DFT results

Crystal & Symmetry & System & observed & Method & Remark & Result \\
\hline
wurtzite MgTe & P63mc & P substituting for Te, 1 in 18 & undoped MgTe (β, wurtzite, P63mc): band gap = 3.49 eV (direct) & HSE03 & - & theoretical width of the largest electronic gap close to E$_{F}$ 2.855 eV; theoretical ε(lowest unoccupied) − ε(highest occupied) 0.000 eV; largest local spin magnetic moment μ$_{spin}$ 0.146 μB \\
InGaS3 & R32 & - & InGaS3 (P61): band gap = 2.73 eV (imaging spectroscopic ellipsometry) & HSE06@PBE & doubtful & theoretical width of the largest electronic gap close to E$_{F}$ 1.452 eV; theoretical ε(lowest unoccupied) − ε(highest occupied) 1.452 eV \\
titanium hafnium oxide TiHfO$_{4}$ & F-43m & Ag$_\text{Hf}$ center, 1/4 substitution & TiHfO4 (orthorhombic, Pbcn): optical gap = 3.42 eV (film, as deposited, indirect allowed transition, XPS Hf:Ti 0.48:0.52, optical absorption) & r2SCANh & - & theoretical width of the largest electronic gap close to E$_{F}$ 4.121 eV; theoretical ε(lowest unoccupied) − ε(highest occupied) 1.125 eV; net μ$_{spin}$ per cell 3 μB; largest local spin magnetic moment μ$_{spin}$ 0.906 μB \\
AlAsInSb & Pmm2 & - & - & revPBE & - & theoretical width of the largest electronic gap close to E$_{F}$ 0.207 eV; theoretical ε(lowest unoccupied) − ε(highest occupied) 0.207 eV \\
MgZn2O3 & R3 & Cl substituting for O (site 3 of 4), 16.7% Cl & MgZn2O3 (alloy, P63mc): band gap = 3.99 eV (film, optical transmission) & PBE+D3(BJ) & - & theoretical width of the largest electronic gap close to E$_{F}$ 1.577 eV; theoretical ε(lowest unoccupied) − ε(highest occupied) 0.000 eV \\
tetragonal O$_{3}$PbTi & - & In$_\text{Pb}$ center, with 16.7% indium & - & LDA+U & - & theoretical width of the largest electronic gap close to E$_{F}$ 1.069 eV; theoretical ε(lowest unoccupied) − ε(highest occupied) 0.019 eV \\
Mo$_{2}$Se$_{3}$Te & P3m1 & Sb$_\text{Te}$ center, 1/4 substitution & Mo2Se3Te (alloy, P63/mmc): optical gap = 1.42 eV (1 layer, photoluminescence peak) & HSE06 hybrid DFT & - & theoretical width of the largest electronic gap close to E$_{F}$ 0.700 eV; theoretical ε(lowest unoccupied) − ε(highest occupied) 0.000 eV \\
hafnium zirconium titanium oxide Hf$_{2}$ZrTiO$_{8}$ & Pm & Ti$_\text{Hf}^{0}$ center (site 2 of 2), simulation box of 24 atoms & - & HSE06 hybrid DFT & - & theoretical width of the largest electronic gap close to E$_{F}$ 4.504 eV; theoretical ε(lowest unoccupied) − ε(highest occupied) 4.504 eV \\
In2GeSiO7 & Cm & N substituting for O (site 3 of 5), 1 in 21 & - & HSE06@PBE & doubtful & theoretical width of the largest electronic gap close to E$_{F}$ 2.438 eV \\
benitoite (BaO$_{9}$Si$_{3}$Ti) & - & Va$_\text{O}^{0}$ center (2-fold site), simulation box of 28 atoms & - & HSE06 hybrid DFT & - & theoretical width of the largest electronic gap close to E$_{F}$ 3.943 eV; theoretical ε(lowest unoccupied) − ε(highest occupied) 3.943 eV \\
tetragonal GeO$_{2}$ & - & H$_\text{i}^{0}$ center, simulation box of 24 atoms & undoped GeO2 (rutile, P42/mnm): band gap = 4.68 eV & r2SCAN+rVV10 & - & theoretical width of the largest electronic gap close to E$_{F}$ 2.496 eV; theoretical ε(lowest unoccupied) − ε(highest occupied) 0.000 eV \\
InGaAl2N4 & P-42m & neutral In-on-Al antisite, 32-atom cell & - & PBE0@PBE & - & theoretical width of the largest electronic gap close to E$_{F}$ 3.531 eV; theoretical ε(lowest unoccupied) − ε(highest occupied) 3.531 eV \\